Computed values

Compound  Symmetry  Case  Method  Result  measured
GeSSe  Cc  antimony substituting for selenium (Sb_Se), doped with 8.33% antimony  DFT-PBEsol  a 7.954 Å; lattice parameter b 7.984 Å; lattice parameter c 6.069 Å; average nearest-neighbor distance at the 2-coordinate dopant site 2.646 Å; relative change in volume per atom -0.222 %  -
θ-Al₂Cu  I4/mcm  nickel substituting for copper (Ni_Cu), 1 out of 8  DFT (LDA)  a 5.935 Å; lattice parameter c 4.773 Å; average nearest-neighbor distance at the 10-coordinate dopant site 2.467 Å; relative change in volume per atom -0.803 %  -
NaLiHg  P-6m2  -  DFT-PBE  a 4.981 Å; lattice parameter c 3.344 Å  -
vacancy-ordered double perovskite Cs₂SnCl₆  Fm-3m  tellurium substituting for tin (Te_Sn), 1 out of 4  DFT-r2SCAN  a 10.50 Å; average nearest-neighbor distance at the 6-coordinate dopant site 2.558 Å; relative change in volume per atom 0.522 %  -
cubic SrTiO₃  -  vanadium substituting for titanium, doped with 12.5% vanadium  DFT-PBE  a 3.933 Å; average nearest-neighbor distance at the 6-coordinate dopant site 1.939 Å; relative change in volume per atom -0.625 %  -
In₂AlN₂As  Pm  -  DFT-PBEsol  a 6.358 Å; lattice parameter b 3.542 Å; lattice parameter c 9.031 Å; conventional unit-cell parameter β 93.36 deg  -
PdSe₂  Pa-3  rhodium substituting for palladium (Rh_Pd), 1 out of 8  DFT-PBEsol  a 6.130 Å; average nearest-neighbor distance at the 6-coordinate dopant site 2.494 Å; relative change in volume per atom -1.000 %  -
Al8Se7S  Cm  Pb substituting for Al (site 8 of 8), 1 in 16  PBE+D3(BJ)  a 33.13 Å; lattice parameter b 3.716 Å; lattice parameter c 6.467 Å; average nearest-neighbor distance at the 4-coordinate dopant site 2.781 Å; relative change in volume per atom 1.231 %  -
fcc Sn  -  -  DFT-PBE  a 4.829 Å  -
MgPbSSe  Cm  (11-20) biaxial strain, ε∥ = -1.6%  DFT-PBE  a 6.878 Å; lattice parameter b 4.093 Å; lattice parameter c 7.041 Å  -
Pt3PdGeSi3  Pm  -  DFT-PBEsol  a 5.601 Å; lattice parameter b 3.608 Å; lattice parameter c 5.987 Å  -
GaAlSb2  Pm  In substituting for Ga (site 2 of 3), 1 in 6  DFT-r2SCAN  a 7.590 Å; lattice parameter b 4.383 Å; lattice parameter c 10.72 Å; average nearest-neighbor distance at the 4-coordinate dopant site 2.787 Å; relative change in volume per atom 1.714 %  -
CrVO₃  R3c  -  DFT-PBEsol  a 4.818 Å; lattice parameter c 13.94 Å  -
La₂FeAlO₆  R-3  -  DFT-PBEsol  a 5.476 Å; lattice parameter c 13.20 Å  -
BaSrPt₂Sb₆  Amm2  -  DFT-PBE  a 7.490 Å; lattice parameter b 7.474 Å; lattice parameter c 10.09 Å; ρ_calc 7.914 g cm⁻³; mean nearest-neighbor separation 2.876 Å; shortest interatomic distance 2.702 Å  -
TaNbO₅  Pmc2₁  -  DFT-PBE  a 3.593 Å; lattice parameter b 12.05 Å; lattice parameter c 5.742 Å  -
Cu2CdSnTe4  I-42m  -  DFT-PBEsol  a 6.239 Å; lattice parameter c 12.18 Å  a = 6.198, c = 12.256 Å (stannite, 300 K)
Ge₃Si  P-4m2  boron substituting for silicon (B_Si), 1 out of 8  DFT-PBEsol  a 3.934 Å; lattice parameter c 5.573 Å; average nearest-neighbor distance at the 4-coordinate dopant site 2.127 Å; relative change in volume per atom -2.733 %  -
Zr₂Si  I4/mcm  arsenic substituting for silicon (As_Si), 1 out of 8  DFT-PBEsol  a 6.552 Å; lattice parameter c 5.285 Å; average nearest-neighbor distance at the 10-coordinate dopant site 2.789 Å; relative change in volume per atom 0.161 %  -
NbSi₂  P3₁12  hafnium substituting for niobium (Hf_Nb), 1 out of 9  DFT-PBEsol  a 4.779 Å; lattice parameter c 6.596 Å; average nearest-neighbor distance at the 10-coordinate dopant site 2.728 Å; relative change in volume per atom 1.016 %  -
MgHg₄S₅  Cm  antimony substituting for mercury (Sb_Hg) (site 1 of 4), 1 out of 12  DFT-PBE  a 7.261 Å; lattice parameter b 4.212 Å; lattice parameter c 17.33 Å; average nearest-neighbor distance at the 4-coordinate dopant site 2.646 Å; relative change in volume per atom 0.817 %  -
Ge5Si7  R3  P substituting for Si (next to 2 Ge and 2 Si), 14.3% P  DFT-PBEsol  a 6.767 Å; lattice parameter c 19.07 Å; average nearest-neighbor distance at the 4-coordinate dopant site 2.375 Å; relative change in volume per atom -0.625 %  -
Sn₂PtSSe₅  Cm  -  rev-vdW-DF2  a 13.84 Å; lattice parameter b 3.784 Å; lattice parameter c 8.772 Å; ρ_calc 6.400 g cm⁻³; mean nearest-neighbor separation 2.586 Å; conventional unit-cell parameter β 103.9 deg  -
FeNiP  P-62m  -  DFT-PBE  a 5.782 Å; lattice parameter c 3.407 Å  -
ZnPTe3  C2/m  -  PBE+D3(BJ)  a 6.740 Å; lattice parameter b 11.68 Å; lattice parameter c 7.298 Å; ρ_calc 5.804 g cm⁻³; mean nearest-neighbor separation 2.489 Å; conventional unit-cell parameter β 107.4 deg  -
In₂Ga₄AlSb₇  R3m  -  DFT-PBE  a 4.483 Å; lattice parameter c 76.93 Å  -
Zr2FeCo3  R-3m  Na substituting for Zr, 12.5% Na  DFT-PBE  a 4.980 Å; lattice parameter c 11.73 Å; average nearest-neighbor distance at the 16-coordinate dopant site 2.919 Å; relative change in volume per atom 0.218 %  -
MgZnSSe  P3m1  -  DFT-PBE  a 4.033 Å; lattice parameter c 6.642 Å; ρ_calc 3.562 g cm⁻³; mean nearest-neighbor separation 2.454 Å; mean bond length at the Mg site for 4-fold coordination 2.514 Å  -
Cd₄TeSe₃  P-43m  -  DFT-PBEsol  a 6.173 Å  -
NbSnS₄  -  nanosheet  DFT-PBE  a 3.555 Å; lattice parameter b 6.519 Å; mean nearest-neighbor separation 2.508 Å; height difference Δz between the highest and lowest atoms 2.895 Å; mean bond length at the Sn site for 6-fold coordination 2.626 Å  -
InGaS₃  Cm  -  DFT-PBE  a 12.96 Å; lattice parameter b 3.848 Å; lattice parameter c 5.610 Å; ρ_calc 3.695 g cm⁻³; mean nearest-neighbor separation 2.328 Å; conventional unit-cell parameter β 115.6 deg  -
Cs6InAs3  P21/m  -  DFT-PBE  a 10.83 Å; lattice parameter b 6.462 Å; lattice parameter c 12.47 Å; ρ_calc 4.416 g cm⁻³; mean nearest-neighbor separation 3.284 Å; conventional unit-cell parameter β 101.6 deg  a = 10.469, b = 6.356, c = 12.208 Å (diffraction structure determination, on the paper's own axes)